Compound	Space group	System	observed	Method	Remark	Result
HfNiGe (11-20)	P6₃mc	thickness t = 8.1 Å	-	r²SCAN	-	density of states within about 0.2 eV of the Fermi level 0.598 states/eV per atom
Mg₃Au₂Zn₂	Cmmm	neutral Au on the Zn site, 28-site supercell	-	AM05	doubtful	density of states within about 0.4 eV of the Fermi level 0.272 states/eV per atom
Na₃SbCo₂O₆	C2/m	-	ordered moment = 1.79 μB (for Co, 1.5 K, neutron powder diffraction)	BLYP	-	largest spin moment on one atom 2.554 μB
InGa2As3	C2	(100) surface, 18.4 Å film	-	SG4	-	electron affinity 4.12 eV
zinc-blende Si₀.₅Ge₀.₅	F-43m	Nb atom occupying a Si lattice site, sublattice concentration 1/27	-	vdW-DF-cx	doubtful: it includes the strain energy of another functional's geometry	substitution energy 2.96 eV
TaCo₂Ni (0001)	R-3m	thickness t = 6.2 Å	-	HSE	doubtful: it includes the strain energy of another functional's geometry	surface energy 1.80 J/m2
BiSb5Se6Te3	P1	neutral Bi interstitial, 30-atom cell, from the pure elements	-	r2SCAN+D3(BJ)	doubtful	formation energy 1.97 eV
CuNb₂O₆ (copper niobate)	P-1	-	-	BLYP	not the ground state	largest spin moment on one atom 0.599 μB
Sc₂Pt₃Al	R-3m	-	-	MS0	-	density of states within about 0.4 eV of the Fermi level 0.469 states/eV per atom
V5Cr4Zn	P4/mmm	(110) surface, 4.1 Å film	-	GGA-PBEsol	-	surface energy 2.88 J/m2
CsZnInP2	C2/m	-	-	HISS+SOC	doubtful	electron effective mass 0.38 m_e
Bi4TeSeS	P21/m	-	-	PBEsol+D3(BJ)	doubtful: it includes the strain energy of another functional's geometry	energy of mixing from Bi4Se2S and Bi4Te2S in the R-3m structure 7.368 meV/atom